At the DFT-r2SCAN level, Cs<sub>2</sub>TaCl<sub>6</sub> (P-3m1) shows a density of 4.029 g/cm³, a mean distance to the nearest neighbour of 2.681 Å, a lattice constant a of 7.224 Å, a lattice constant c of 6.014 Å and a mean distance from the Cl site to its first shell of neighbours of 2.412 Å.

At the DFT-HSE06 level, InAl<sub>5</sub>As<sub>5</sub>Sb (Cm) (-0.8% [010] uniaxial strain) shows a longest distance from Al to its first shell of neighbours of 2.647 Å and a mean transverse strain of 0.195 %.

According to DFT (LDA), Ti<sub>2</sub>AlRuN<sub>4</sub> (P-6m2) has a density of states within about 0.2 eV of the Fermi level of 0.333 states/eV per atom.

According to PET-OMAD-S (machine-learned potential), Hf<sub>5</sub>As<sub>4</sub> (I4/m) has an energy of formation of -0.82 eV/atom.

At the mBEEF level, TaO<sub>2</sub> (I4<sub>1</sub>/a) shows a calculated smallest direct gap of 0.725 eV. As measured, TaO2 (P42/mnm) has a band gap of 0.3 eV (film, spectroscopic ellipsometry).

At the PET-OMat-S (machine-learned potential) level, SrVMnP2 (I-4m2) (remark: without LO-TO splitting) shows a top optical phonon of 370 cm-1.

At the DFT-PBEsol level, rhombohedral calcium hexafluorosilicate (R-3) (uniaxial strain ε = -1% along [0001]) shows an onset of strong absorption (10 per μm) of 8.868 eV, a reflectance at 589 nm of 2.760 %, a refractive index at 589 nm of 1.398, an extinction coefficient at 589 nm of 0.000, a refractive index at 193 nm of 1.484 and an extinction coefficient at 193 nm of 0.000.

According to SevenNet-0 (machine-learned potential), Mg<sub>2</sub>PdAl (P4/mmm) has a shear modulus (Hill average) of 30.94 GPa, a Young's modulus (Hill average) of 83.43 GPa, an elastic constant C11 of 117.9 GPa, an elastic constant C12 of 76.43 GPa, an elastic constant C13 of 79.78 GPa and an elastic constant C33 of 117.8 GPa.

At the DFT-HSE06 level, Pu<sub>2</sub>Rh<sub>2</sub>In (P4/mbm) (+0.8% [100] uniaxial strain) shows a calculated band gap of 0.00 eV.

According to r2SCAN+D3(BJ), LiYI<sub>4</sub> (C2/m) has an energy of formation of -1.76 eV/atom.

At the WC level, cassiterite (SnO<sub>2</sub>) shows a volume of 12.6 Å³/atom. Experimentally, it has a volume of 11.91 Å³/atom (diffraction).

At the DFT-HSE06 level, WSnTe<sub>4</sub> (Cm) (remark: doubtful: it includes the strain energy of another functional's geometry) shows an energy of formation of 0.14 eV/atom.

At the vdW-DF3-opt2 level, a freestanding sheet of GaB<sub>3</sub>N<sub>2</sub>P<sub>2</sub> (uniaxial ΔL/L<sub>0</sub> = -1% along the in-plane direction orthogonal to a shortest lattice vector) (remark: doubtful) shows an electron affinity of 3.75 eV.

According to DFT-PBEsol, Hg<sub>2</sub>Cd<sub>2</sub>S<sub>2</sub>TeSe (P4/mmm) has a volume of 22.6 Å³/atom.

According to MACE-MPA-0 (machine-learned potential), Ti<sub>3</sub>VS<sub>6</sub> (R-3) has an energy of formation of -1.33 eV/atom.

At the DFT-PBEsol level, Mn<sub>2</sub>Pt<sub>5</sub>Co (P3m1) ((0001) plane strained biaxially by +3%) shows a volume of 14.5 Å³/atom.

At the DFT-PBEsol level, In<sub>6</sub>AlN<sub>7</sub> (I4/mmm) shows a volume of 12.1 Å³/atom.

At the PET-MAD-S 1.6 (machine-learned potential) level, In<sub>3</sub>BP<sub>4</sub> (Imm2) (remark: without LO-TO splitting) shows a top optical phonon of 955 cm-1.

According to DFT-HSE06, R-Nb<sub>2</sub>O<sub>5</sub> ((010) plane strained biaxially by +1%) has a lattice constant a of 12.96 Å, a lattice constant b of 3.785 Å, a lattice constant c of 4.006 Å, a density of 4.492 g/cm³, a mean distance to the nearest neighbour of 1.842 Å and a shortest distance from O to its first shell of neighbours of 1.757 Å. Experimentally, unstrained Nb2O5 (phase not stated) has a density of 4.55 g/cm³.

According to DFT-PBEsol, AlB<sub>3</sub>NP<sub>3</sub> (Pm) has a reflectance at 589 nm of 27.28 %, a refractive index at 589 nm of 3.133, an extinction coefficient at 589 nm of 0.390, a refractive index at 193 nm of 2.466 and an extinction coefficient at 193 nm of 2.982.

According to DFT-r2SCAN, Sc<sub>5</sub>HfN<sub>5</sub> (C2/m) (pressure: 6 GPa) has a density of states within about 0.4 eV of the Fermi level of 0.270 states/eV per atom.

At the rMS-RPBEl level, ω-Ti (-0.5% [0001] uniaxial strain) (remark: doubtful: the average over energy may be far from the value at the Fermi level itself, and can even change the other way) shows a density of states within about 0.2 eV of the Fermi level of 0.862 states/eV per atom.

According to DFT-r2SCAN, CoPtAgCu (Pmm2) (cell parameters taken from CoNiAgCu) has a mean distance to the nearest neighbour of 2.527 Å and a mean distance from the Pt site to its 12 nearest neighbours of 2.625 Å.

According to HSE03, Au (P6/mmm) has a calculated band gap of 0.00 eV. In the lab, Au (Fm-3m) shows a band gap of 0 eV (a metal, no gap).

At the DFT-PBEsol level, AgNiI<sub>4</sub> (C2) (+3% [010]/[100] shear strain) shows a largest spin moment on one atom of 1.113 μB, an energy relative to the unstrained cell of 0.565 meV/atom and a shear stress of 0.203 GPa.

According to r2SCAN+D3(BJ), C<sub>4</sub>H<sub>21</sub>NO<sub>6</sub> (P2<sub>1</sub>/m) (pressure: 1 GPa) (remark: without LO-TO splitting) has a top optical phonon of 3426 cm-1.

According to BEEF-vdW, Co<sub>2</sub>Al (P6<sub>3</sub>/mmc) (cell parameters taken from Pd<sub>2</sub>Al) has a density of states within about 0.2 eV of the Fermi level of 2.062 states/eV per atom, a spin polarisation near the Fermi level of -78.64 % and a largest spin moment on one atom of 1.730 μB.

At the DFT-PBEsol level, wurtzite CdO (P6<sub>3</sub>mc) (-1% [11-20] uniaxial strain) shows a volume of 16.2 Å³/atom. Experimentally, unstrained CdO (Fm-3m) has a volume of 12.94 Å³/atom (diffraction).

According to rev-vdW-DF2, La<sub>2</sub>GeI<sub>2</sub> (R-3m) has a volume of 37.1 Å³/atom. In the lab, it shows a volume of 37.51 Å³/atom (diffraction).

According to PET-OMat-S+D3(BJ) (machine-learned potential), In<sub>4</sub>C<sub>2</sub>SSe (I-4) has an elastic constant C44 of 50.71 GPa, a Poisson's ratio (Hill average) of 0.299, a longitudinal speed of sound in a polycrystal of 4.633 km/s, a transverse speed of sound in a polycrystal of 2.482 km/s and an elastic Debye temperature of 297.4 K.

At the SevenNet-l3i5 (machine-learned potential) level, W<sub>2</sub>NbGe<sub>2</sub> (P4/mbm) shows a bulk modulus of 211 GPa.

At the MACE-MPA-0 (machine-learned potential) level, CrNi3 (P63/mmc) (remark: not the ground state) shows a lowest optical phonon at the zone centre (negative if imaginary) of 137.9 cm⁻¹.